{"formula": "willemite-II trisilicon tetranitride", "sg": "I-43d", "xc": "GLLB-SC", "calculated electronic band gap [eV]": 6.83, "measured": "Si3N4 (amorphous): band gap = 5.0 eV (stoichiometric)"}
{"formula": "ordered Y3Sc0.5In0.5N4", "sg": "C2/m", "xc": "SevenNet-0 (machine-learned potential)", "bulk modulus K [GPa]": 157}
{"formula": "MoSSe", "case": "freestanding sheet", "xc": "DFT (LDA)", "work function Φ [eV]": 5.51}
{"formula": "CaPbCl4", "sg": "P4/nmm", "xc": "DFT (LDA)", "remark": "doubtful: it includes the strain energy of another functional's geometry", "enthalpy of formation [eV/atom]": -1.74}
{"formula": "La2GeI2", "sg": "R-3m", "xc": "r2SCAN+D3(BJ)", "c33 [GPa]": 29.23, "c44 [GPa]": 9.36, "VRH Poisson's ratio": 0.250}
{"formula": "AgAl3", "sg": "Pm-3m", "xc": "DFT-PBE", "density of states within about 0.2 eV of the Fermi energy [states/eV per atom]": 0.343, "avg. Fermi velocity vF [10⁵ m/s]": 13.28, "polarization-averaged intraband plasma energy [eV]": 10.25, "product of resistivity and electron mean free path, averaged over directions [10⁻¹⁶ Ω m²]": 6.729}
{"formula": "molybdenum(IV) telluride (MoTe2)", "case": "freestanding sheet, biaxial in-plane strain ε = -1%", "xc": "MS2", "calculated lowest direct bandgap [eV]": 1.339}
{"formula": "SbGaSe2Te", "sg": "Pm", "xc": "PBE+D3(BJ)", "shortest center-to-vertex distance in the Ga coordination polyhedron [angstrom]": 2.574, "longest Ga–neighbour distance in the first coordination sphere [angstrom]": 2.921}
{"formula": "W2NbCrN4", "sg": "P3m1", "case": "-2% equibiaxial strain in (0001)", "xc": "DFT-PBEsol", "atomic volume [A^3/atom]": 9.4}
{"formula": "Pb4SSeTe2", "sg": "R3m", "case": "+3% biaxial strain in the (0001) plane", "xc": "DFT (LDA)", "a [angstrom]": 4.483, "cell length c [angstrom]": 41.10, "ρ_calc [g/cc]": 8.322, "⟨dNN⟩ [angstrom]": 3.077, "shortest center-to-vertex distance in the Se coordination polyhedron [angstrom]": 3.051, "longest Se–neighbour distance in the first coordination sphere [angstrom]": 3.069}
{"formula": "B2 MnAu", "sg": "Pm-3m", "xc": "DFT (r2SCAN)", "density of states within about 0.4 eV of the Fermi energy [states/eV per atom]": 0.428, "largest local spin magnetic moment μ_spin [μB]": 4.179, "measured": "MnAu (CsCl type, tetragonally distorted at room temperature, P4/mmm): ordered moment = 4.6 μB (for Mn, extrapolated to 0 K)"}
{"formula": "PtNiGe", "sg": "Pm", "case": "under uniaxial strain of -2% in the [001] direction", "xc": "DFT-PBEsol", "atomic volume [A^3/atom]": 13.5}
{"formula": "K3Mo2O7Cl", "sg": "P63/mmc", "xc": "PET-OMat-S (machine-learned potential)", "c44 [GPa]": 8.30, "VRH Poisson's ratio": 0.316, "longitudinal wave velocity of the polycrystalline aggregate [km s⁻¹]": 3.574, "shear sound speed (polycrystalline) [km s⁻¹]": 1.854, "θD from the mean sound velocity [K]": 229.9}
{"formula": "Hf2Zr3TaN6", "sg": "P3m1", "xc": "DFT (r2SCAN)", "atomic volume [A^3/atom]": 11.6}
{"formula": "HfTa3Si4", "sg": "Pmm2", "xc": "DFT (LDA)", "density of states within about 0.2 eV of the Fermi energy [states/eV per atom]": 0.410}
{"formula": "WTe2", "case": "sheet", "xc": "DFT-PBEsol", "electron band mass [m0]": 0.31}
{"formula": "PbHgSeTe", "sg": "R3m", "xc": "vdW-DF", "atomic volume [A^3/atom]": 33.0}
{"formula": "NbV2MoS6", "sg": "R3", "case": "biaxially strained by +1.5% in the (0001) plane, cell otherwise fixed", "xc": "DFT-PBEsol", "density of states within about 0.2 eV of the Fermi energy [states/eV per atom]": 0.657, "spin polarization ratio near the Fermi energy [%]": 19.97, "largest local spin magnetic moment μ_spin [μB]": 0.760, "energy difference ΔE with respect to the unstrained lattice [meV per atom]": 4.353, "direction-averaged in-plane stress σip (positive for tension) [GPa]": 3.182}
{"formula": "ordered In0.5Ga0.25Al0.25P", "sg": "Fmm2", "xc": "DFT-PBE", "calculated lowest direct bandgap [eV]": 1.226}
{"formula": "Ag5CuSn2", "sg": "Pmm2", "case": "-2% biaxial strain in the (100) plane", "xc": "DFT (r2SCAN)", "density of states within about 0.2 eV of the Fermi energy [states/eV per atom]": 0.266}
{"formula": "YRu3SnSi", "sg": "P-6m2", "xc": "RPBE", "density of states within about 0.2 eV of the Fermi energy [states/eV per atom]": 0.919, "spin polarization ratio near the Fermi energy [%]": -15.71, "largest local spin magnetic moment μ_spin [μB]": 0.239}
{"formula": "ordered In0.5Ga0.5AlO3", "sg": "R3", "case": "-0.8% equibiaxial strain in (0001)", "xc": "DFT (LDA)", "remark": "doubtful", "mh* (harmonic average over directions) [m0]": 1.972}
{"formula": "Ag3Se2", "sg": "P-42_1m", "xc": "PET-OMat-S (machine-learned potential)", "atomic volume [A^3/atom]": 23.7}
{"formula": "GaB3N4", "sg": "Imm2", "case": "at p = 3 GPa", "xc": "HSE06@PBE", "calculated electronic band gap [eV]": 2.58}
{"formula": "Ga3NPAs", "sg": "P3m1", "xc": "SevenNet-l3i5 (machine-learned potential)", "c44 [GPa]": 29.97, "VRH Poisson's ratio": 0.319, "theoretical Vickers hardness (Hv, empirical model) [GPa]": 4.727, "longitudinal wave velocity of the polycrystalline aggregate [km s⁻¹]": 4.901, "shear sound speed (polycrystalline) [km s⁻¹]": 2.526, "θD from the mean sound velocity [K]": 318.0}
{"formula": "titanium monoaluminide (TiAl)", "sg": "Cmmm", "xc": "PET-OMAD-S (machine-learned potential)", "atomic volume [A^3/atom]": 15.8}
{"formula": "Mo3WS8", "sg": "Imm2", "case": "+0.5% biaxial strain in the (010) plane", "xc": "DFT (LDA)", "calculated lowest direct bandgap [eV]": 1.478}
{"formula": "La2MoFeSn2", "sg": "P-4m2", "xc": "SevenNet-0 (machine-learned potential)", "enthalpy of formation [eV/atom]": -0.32}
{"formula": "CaCuAlSb2", "sg": "P3m1", "case": "-0.75% equibiaxial strain in (0001)", "xc": "DFT-PBEsol", "a [angstrom]": 4.356, "cell length c [angstrom]": 7.623, "ρ_calc [g/cc]": 4.960, "⟨dNN⟩ [angstrom]": 2.682, "shortest center-to-vertex distance in the Sb coordination polyhedron [angstrom]": 2.529, "longest Sb–neighbour distance in the first coordination sphere [angstrom]": 2.719}
{"formula": "PtPd2", "sg": "Cmmm", "xc": "r2SCAN+SOC", "remark": "doubtful: it includes the strain energy of another functional's geometry", "configurational energy (I4/mmm ordering taken as zero) [meV per atom]": -9.738}
{"formula": "rhombohedral YOF", "sg": "R-3m", "case": "-2.4% biaxial strain in the (0001) plane", "xc": "DFT-PBEsol", "a [angstrom]": 3.671, "cell length c [angstrom]": 19.21, "ρ_calc [g/cc]": 5.507, "⟨dNN⟩ [angstrom]": 2.259, "shortest center-to-vertex distance in the F coordination polyhedron [angstrom]": 2.377, "longest F–neighbour distance in the first coordination sphere [angstrom]": 2.697, "measured": "unstrained YOF (R-3m): a = 3.797, c = 18.89 Å (powder, X-ray diffraction); unstrained YOF (rhombohedral, R-3m): density = 5.23 g/cm³ (powder, X-ray density, X-ray diffraction)"}
{"formula": "Li2Be2CSe", "sg": "P4mm", "xc": "PBE+D3(BJ)", "mh* (harmonic average over directions) [m0]": 0.706, "Hill shear modulus [GPa]": 55.32, "Young's modulus (Voigt–Reuss–Hill average) [GPa]": 136.5, "c11 [GPa]": 234.7, "c12 [GPa]": 15.46}